## KNpF₆ (P-31c)
r2SCAN+U results
field gradient Vzz (K): -2.16 ×10²¹ V/m²
field gradient's asymmetry (K): 0.00
quadrupole coupling size (K): 3.15 MHz
highest NQR line (K): 1.57 MHz
field gradient Vzz (F): 5.33 ×10²¹ V/m²
field gradient's asymmetry (F): 0.25

## Ni2Se (Cmcm)
r2SCAN+rVV10 results
net magnetic moment: 0.0 μB per atom

## Li₂YAcTe₄ (P2/m)
r2SCAN+rVV10 results
volume: 31 Å³ per atom

## C₁₆H₂₂N₂O₅ (P1)
r2SCAN+rVV10 results
volume: 8 Å³ per atom
expt.: volume 9.39 Å³/atom (293 K, diffraction)

## CrPd₅Se (P4/mmm)
r2SCAN meta-GGA results
shear modulus: 46.0 GPa
Young's modulus: 125 GPa
Poisson ratio: 0.36
density: 9.88 g/cm³
hydrostatic bulk modulus: 148 GPa
universal anisotropy index: 0.54

## AgScTe₂ (R-3m)
HSE06 hybrid DFT results
calculated band gap: 1.0 eV

## ScRh₄Ge₆ (I-42m)
r2SCAN meta-GGA results
interband ε2 (0.5 eV): 36
interband ε2 (0.75 eV): 25
interband ε2 (1 eV): 20
interband ε2 (1.25 eV): 14
interband ε2 (1.5 eV): 14
interband ε2 (2 eV): 19

## La₂RuAu (Amm2)
r2SCAN meta-GGA results
volume: 26 Å³ per atom

## La₃Ni₄Si₄ (Immm)
r2SCAN meta-GGA results
formation energy: -0.8 eV per atom

## MgPt₄Ge₂ (P4₂/mnm)
r2SCAN meta-GGA results
field gradient Vzz (Mg): 1.19 ×10²¹ V/m²
field gradient's asymmetry (Mg): 0.71
quadrupole coupling size (Mg): 5.71 MHz
highest NQR line (Mg): 1.58 MHz
field gradient Vzz (Ge): 6.97 ×10²¹ V/m²
field gradient's asymmetry (Ge): 0.61

## Zr₃Pt₄ (R-3)
r2SCAN meta-GGA results
shear modulus: 38.4 GPa
Young's modulus: 108 GPa
Poisson ratio: 0.40
density: 13.8 g/cm³
hydrostatic bulk modulus: 188 GPa
universal anisotropy index: 0.59

## LaYAsTe (R3m)
r2SCAN+rVV10 results
elastic constant (C11): 122 GPa
elastic constant (C12): 34.9 GPa
elastic constant (C13): 52.4 GPa
elastic constant (C33): 106 GPa
elastic constant (C44): 58.0 GPa
elastic constant (C14): 22.9 GPa

## Mg₇Ni₂Cu₂ (C2/m)
r2SCAN meta-GGA results
field gradient Vzz (Ni): 0.78 ×10²¹ V/m²
field gradient's asymmetry (Ni): 0.03
quadrupole coupling size (Ni): 3.05 MHz
highest NQR line (Ni): 1.52 MHz
field gradient Vzz (Cu): -2.23 ×10²¹ V/m²
field gradient's asymmetry (Cu): 0.68

## Na₄CaFe₄(PO₄)₆ (C2)
r2SCAN+U results
formation energy: -2.4 eV per atom

## ZnGa₇Al₄ (P-1)
r2SCAN meta-GGA results
width of hyperbolic range: 0.00 eV
mean interband ε2 from 800 to 2500 nm: 89

## CuFe5(PO4)6 (R3)
r2SCAN+U results
magnetisation: 0.082 T

## cesium hexachloropalladate (Cs₂PdCl₆) (Fm-3m)
r2SCAN+rVV10 shifted to the HSE06 gap results
refractive index at long wavelengths: 2.00
electronic permittivity: 4.02
refractive index at 589 nm: 2.16
onset of direct absorption at 1 per μm: 2.91 eV
calculated onset above band gap: 0.44 eV
onset of direct absorption at 10 per μm: 3.06 eV

## orthorhombic diruthenium trisilicide
r2SCAN shifted to the HSE06 gap results
refractive index at long wavelengths: 4.14
electronic permittivity: 17.1
refractive index at 589 nm: 5.46
birefringence at long wavelengths: 0.240
birefringence at 589 nm: 0.253
onset of direct absorption at 1 per μm: 1.77 eV

## CeEu₂TaO₆ (P2₁/c)
r2SCAN+U results
volume: 15 Å³ per atom

## KAgNpTe₃ (Cmcm)
r2SCAN+rVV10 shifted to the HSE06 gap results
refractive index at long wavelengths: 2.89
electronic permittivity: 8.32
refractive index at 589 nm: 3.05
birefringence at long wavelengths: 0.352
birefringence at 589 nm: 0.547
onset of direct absorption at 1 per μm: 1.54 eV

## Ba₃YIr₂O₉ (P-3m1)
r2SCAN meta-GGA results
resistivity times mean free path along worst axis: 114 ×10⁻¹⁶ Ω m²
spin polarisation of current: -100 %

## Sr₃Pt₃Ga₂ (Pnma)
r2SCAN meta-GGA results
field gradient Vzz (Ga): 5.57 ×10²¹ V/m²
field gradient's asymmetry (Ga): 0.89
quadrupole coupling size (Ga): 23.0 MHz
highest NQR line (Ga): 13.0 MHz

## Y₄Pd₂InGe₄ (C2/m)
r2SCAN meta-GGA results
nearest neighbours (Ge–Ge): 2.50 Å
nearest neighbours (Pd–Ge): 2.55 Å
nearest neighbours (In–Ge): 2.90 Å
nearest neighbours (Y–Ge): 2.93 Å

## NpAuGa (P6₃/mmc)
r2SCAN meta-GGA results
field gradient Vzz (Ga): 9.53 ×10²¹ V/m²
field gradient's asymmetry (Ga): 0.02
quadrupole coupling size (Ga): 39.4 MHz
highest NQR line (Ga): 19.7 MHz